Simulation summary

With PET-MAD-S 1.6 (machine-learned potential), we obtain for TiPtIr2Si4 (Pm, No. 6) a volume of 15 Å³ per atom.
With PET-OMat-S (machine-learned potential), we obtain for CoZnO2 (Cm, No. 8) a volume of 12 Å³ per atom.
With GW (G0W0@PBE), we obtain for cubic SrCl2 (biaxial ε∥ = +1%, (001) plane) a calculated band gap of 7.5 eV. As measured, unstrained SrCl2 (Fm-3m) has a band gap of 7.5 eV (Cl K and L2).
With PBEsol, we obtain for rock-salt ScN (Fm-3m) (+4.5% biaxial strain in the (001) plane) (remark: without LO-TO splitting) an ω_max(Γ) of 380 1/cm. As measured, ScN (Fm-3m) has a highest zone-centre phonon of 340.7 cm⁻¹ (film, spectroscopic ellipsometry).
Calculations on ordered SnS1.75Se0.25 (R3m, No. 160) (+1.5% strain along the [1-100] axis, no transverse cell relaxation) with PBE yield a total energy per atom referenced to zero strain of 1.141 meV per atom and a σ_uniaxial (tensile > 0) of 1.043 GPa.
Calculations on VMn2Al (P42/mmc, No. 131) with PBEsol (remark: doubtful: the average over energy may be far from the value at the Fermi level itself, and can even change the other way) yield a spin polarization near EF of -67.43 %.
Calculations on Ta3Nb2VN6 (Pm, No. 6) (-3% biaxial strain in (100), no Poisson relaxation) with PBE yield a ⟨dNN⟩ of 2.129 Å, a minimum distance from Nb to its nearest neighbors of 2.134 Å and a longest Nb bond length in the first coordination shell of 2.286 Å.
With PET-OMat-S (machine-learned potential), we obtain for La2Mn3AuSi4 (P-4m2, No. 115) (biaxial ε∥ = +1%, (001) plane) a volume of 18 Å³ per atom.
Calculations on HfSi5N8 (I-4, No. 82) with PBEsol yield a calculated band gap of 3.3 eV.
With PBEsol, we obtain for TaN (P63/mmc, No. 194) a K0 of 364 GPa. In experiments on TaN (phase not stated), the bulk modulus is 288 GPa.
Calculations on NaBaCeAsO6 (F-43m) with PBEsol yield a static k value of 37.
With rigid-ion Morse (force field), we obtain for Mg2ZnO3 (P-6m2, No. 187) a volume of 11 Å³ per atom.
Calculations on AsB3O6 (C2, No. 5) (+3% strain along the [001] axis, no transverse cell relaxation) with GLLB-SC yield a CBM effective mass of 1.46 m0.
With PET-OMAD-S (machine-learned potential), we obtain for RhCuAl2 (P4/mmm, No. 123) (biaxial ε∥ = -1%, (001) plane) a volume of 13 Å³ per atom.
With MACE-MPA-0 (machine-learned potential), we obtain for Ti2NbN3 (Immm, No. 71) a frequency of the lowest Γ-point optical mode (negative values denote imaginary frequencies) of 109.2 1/cm.
With SCAN, we obtain for BaYAgCuO5 (P4mm, No. 99) (biaxial ε∥ = -0.5%, (001) plane) (remark: doubtful) a DOS within ~0.2 eV of EF of 0.320 states/eV per atom.
Calculations on a free-standing 2D crystal of ZrSSe (isotropic in-plane strain of +2%) with optB88-vdW (remark: doubtful) yield an ionization energy of 6.2 eV.
Calculations on Ir7Pt (Cmmm, No. 65) (biaxial ε∥ = +1.2%, (010) plane) with r2SCAN yield a calculated band gap of 0.0 eV.
Calculations on Au3Br2I (I4/mmm, No. 139) with PBEsol yield a crystallographic density Dx of 10.36 g cm⁻³, a ⟨dNN⟩ of 2.750 Å, a cell parameter a of 4.078 Å, a unit-cell parameter c of 16.91 Å and an Au-site bond length averaged over the 6 nearest neighbours of 2.863 Å.
Calculations on ordered Mg0.5Zn0.5O (P3m1, No. 156) (ordering with P3m1 symmetry, 50% of pairs unlike) with PBEsol yield an E − E(P3m1 order, 33% unlike pairs) of -2.609 meV per atom.
Calculations on ordered Sr0.5Ca0.5SnO3 (Fm-3m, No. 225) with HSE06@PBE yield a calculated band gap of 3.3 eV.
With PBEsol, we obtain for trigonal Te (uniaxial [1-100] strain of +1.2%) a cell parameter a of 4.333 Å, a unit-cell parameter c of 5.928 Å, a crystallographic density Dx of 6.643 g cm⁻³, a ⟨dNN⟩ of 2.900 Å, a minimum distance from Te to its nearest neighbors of 2.899 Å and a longest Te bond length in the first coordination shell of 2.902 Å. Measurements on unstrained Te (hexagonal, P3121) find a = 4.45, c = 5.9 Å. Measurements on unstrained Te (metallic, P3121) find a density of 6.25 g/cm³ (293 K).
With vdW-DF-C09, we obtain for W2MoReS8 (P-6m2, No. 187) (strained +1.5% in shear between [1-100] and [0001]) a DOS within ~0.4 eV of EF of 0.252 states/eV per atom.
Calculations on PbHgSeTe (R3m, No. 160) (at a pressure of 2 GPa) with PBEsol yield a DOS within ~0.2 eV of EF of 0.274 states/eV per atom and an average Fermi velocity of 6.327 10⁵ m/s.
With GLLB-SC, we obtain for ScGaO3 (R3c, No. 161) (uniaxial [0001] strain of -3%) a CBM effective mass of 0.50 m0.
Calculations on Cu2HgSiS4 (I-4, No. 82) with PBE yield a volume of 20 Å³ per atom.
With MACE-MPA-0 (machine-learned potential), we obtain for Pt3PdGe2Si2 (Pm, No. 6) a formation enthalpy of -0.6 eV per atom.
Calculations on ordered Sn0.125Ge0.875 (R3, No. 146) with SCAN yield a DOS within ~0.2 eV of EF of 0.225 states/eV per atom.
With LAK, we obtain for ordered Hf0.5Zr0.5GeO4 (I-4, No. 82) (biaxial ε∥ = +3%, (100) plane) a calculated band gap of 4.4 eV.
Calculations on CoNi4Si10 (I4/mmm, No. 139) (+2% biaxial strain in (001), no Poisson relaxation) with PBE yield a DOS within ~0.4 eV of EF of 0.269 states/eV per atom, a total energy per atom referenced to zero strain of 10.02 meV per atom and a mean biaxial stress (tension positive) of 5.882 GPa.
Calculations on ZnMnS2 (R3m, No. 160) with PBEsol (remark: not the ground state) yield a formation enthalpy of -0.6 eV per atom.
Calculations on Sr2HfSnO6 (P4/mmm, No. 123) with r2SCAN (remark: doubtful: it includes the strain energy of another functional's geometry) yield a formation enthalpy of -3.1 eV per atom.